{"formula": "C₈H₆S₂", "sg": "P2₁/c", "xc": "SCAN", "mean electron effective mass [electron masses]": 2.87}
{"formula": "BiSbOSe₂", "sg": "Cmc2₁", "xc": "mBJ", "mean electron effective mass [electron masses]": 0.52}
{"formula": "CH₇F₅N₆O₂S", "sg": "P1̄", "xc": "mBEEF", "mean electron effective mass [electron masses]": 8.98}
{"formula": "SnFBr", "sg": "C2/m", "xc": "optB88-vdW", "mean electron effective mass [electron masses]": 0.59}
{"formula": "2H-ScCuO2", "sg": "P63/mmc", "case": "+1.5% uniaxial strain along [0001]", "xc": "HLE17", "mean electron effective mass [electron masses]": 0.73}
{"formula": "InTeCl", "sg": "C2/m", "xc": "r2SCAN+rVV10", "remark": "doubtful: the cells may differ in a second way, such as a distortion that only some of them made, so their differences needn't come from the stated change", "mean electron effective mass [electron masses]": 0.47}
{"formula": "LiSc2NbO6", "sg": "P21/c", "xc": "r2SCAN+D3(BJ)", "mean electron effective mass [electron masses]": 1.42}
{"formula": "RuAsSe", "sg": "P2₁/c", "xc": "HSE06", "mean electron effective mass [electron masses]": 1.48}
{"formula": "alpha-WO₃", "sg": "P4/ncc", "xc": "vdW-DF3-opt1", "mean electron effective mass [electron masses]": 0.28, "experiment": "WO3 (P21/c): electron mass = 0.9 m_e (298 K, approximate value)"}
{"formula": "In₂AlP₂As", "sg": "Cm", "xc": "r2SCAN", "mean electron effective mass [electron masses]": 0.11}
{"formula": "spinel In₂CdS₄", "xc": "PBEsol", "mean electron effective mass [electron masses]": 0.11, "experiment": "electron mass = 0.17 m_e (Faraday effect)"}
{"formula": "In2Ge2O7", "sg": "Fd-3m", "case": "+1.5% biaxial strain in the (111) plane", "xc": "GLLB-SC", "mean electron effective mass [electron masses]": 0.25}
{"formula": "CaIrO3-type Ga₂O₃", "sg": "Cmcm", "xc": "PBEsol", "mean electron effective mass [electron masses]": 0.18, "experiment": "Ga2O3 (β, C2/m): electron mass = 0.28 m_e (isotropic average, n-type, optical Hall effect)"}
{"formula": "Cs2Ba2STe2", "sg": "C2/m", "xc": "AK13", "mean electron effective mass [electron masses]": 1.01}
{"formula": "zinc-blende CdSe", "sg": "F4̄3m", "case": "+2.4% biaxial strain in the (110) plane", "xc": "HSE12s", "mean electron effective mass [electron masses]": 0.12, "experiment": "CdSe (F-43m): electron mass = 0.119 m_e (film, doped, 10.5 nm, 4.2 K, cyclotron resonance)"}
{"formula": "Au₂ZnSiS₄", "sg": "Pc", "xc": "SCAN", "mean electron effective mass [electron masses]": 0.71}
{"formula": "LaLuCu₂O₄", "sg": "P3̄m1", "xc": "SCAN", "mean electron effective mass [electron masses]": 0.78}
{"formula": "Mg₄Bi₂O", "sg": "I4/mmm", "xc": "r2SCAN+rVV10", "remark": "doubtful: the gap is so narrow that the bands may be inverted", "mean electron effective mass [electron masses]": 0.22}
{"formula": "Sn₂N₂BrI", "sg": "Pmm2", "xc": "r2SCAN+D3(BJ)", "mean electron effective mass [electron masses]": 0.19}
{"formula": "NiPbH6", "sg": "R-3m", "xc": "EV93", "mean electron effective mass [electron masses]": 0.44}
{"formula": "CaAsO₃", "sg": "R3̄", "xc": "r2SCAN+D3(BJ)", "mean electron effective mass [electron masses]": 0.40}
{"formula": "C₅₄H₅₈Si₂", "sg": "P1̄", "xc": "r2SCAN+D3(BJ)", "mean electron effective mass [electron masses]": 1.60}
{"formula": "KSnAs", "sg": "P6₃mc", "xc": "LDA", "mean electron effective mass [electron masses]": 0.10}
{"formula": "C₁₆H₁₀ZnN₄O₂", "sg": "P1̄", "case": "+2.4% uniaxial strain along [100], other dimensions held", "xc": "r2SCAN+D3(BJ)", "remark": "doubtful", "mean electron effective mass [electron masses]": 5.74}
{"formula": "KAuSe2O8", "sg": "P-1", "xc": "LDA", "remark": "doubtful", "mean electron effective mass [electron masses]": 4.02}
{"formula": "Ca2GeSb2", "sg": "Cmc21", "xc": "AK13", "remark": "doubtful", "mean electron effective mass [electron masses]": 0.46}
{"formula": "C18H14N2S4", "sg": "P21/c", "case": "+1% biaxial strain in the (100) plane, other dimensions held", "xc": "r2SCAN+D4", "remark": "doubtful", "mean electron effective mass [electron masses]": 3.55}
{"formula": "Zr₄Pt₄SnGeSi₂", "sg": "Pm", "case": "-2.4% uniaxial strain along [001]", "xc": "PBEsol", "remark": "doubtful", "mean electron effective mass [electron masses]": 1.17}
{"formula": "TiSnPtS₆", "sg": "R3", "case": "+2% biaxial strain in the (0001) plane, other dimensions held", "xc": "TASK", "remark": "doubtful", "mean electron effective mass [electron masses]": 1.43}
{"formula": "chalcopyrite AgGaTe₂", "case": "+0.5% biaxial strain in the (001) plane", "xc": "r2SCAN", "mean electron effective mass [electron masses]": 0.08}
{"formula": "C₈H₁₈N₂Te₄", "sg": "C2/m", "xc": "rVV10", "mean electron effective mass [electron masses]": 1.22}
{"formula": "Ba₃ZnS₄", "sg": "R3̄c", "xc": "HSE06", "mean electron effective mass [electron masses]": 0.86}